Simulation summary

According to LAK, MoAl3Cu2 (P4/mmm) has a calculated E_gap of 0.00 eV.
At the LDA (VWN) level, PdSe2 (P2_1/c) shows a calculated E_gap of 0.00 eV. In experiments on PdSe2 (layered pentagonal, Pbca), the band gap is 0.49 eV (300 K, photoconductor spectral response).
According to r2SCAN+D3(BJ)-ATM, Ca3W2O9 (R-3m) has a calculated E_gap of 2.82 eV.
According to DFT (PBEsol), KCdSbI5Br (P1) has a calculated E_gap of 2.34 eV.
At the HISS level, Mo2Si3C5 (R3m) ((0001) biaxial strain, ε = +1%) shows a calculated E_gap of 0.00 eV.
At the r2SCAN meta-GGA level, HfNb3Ti2N6 (P3m1) shows a calculated E_gap of 0.00 eV.
At the r2SCANh level, KHSe (R3m) shows a calculated E_gap of 3.89 eV.
At the DFT (PBEsol) level, SrO2 (Cmcm) (+2.25% [001] uniaxial strain, lateral dimensions fixed) shows a calculated E_gap of 2.56 eV.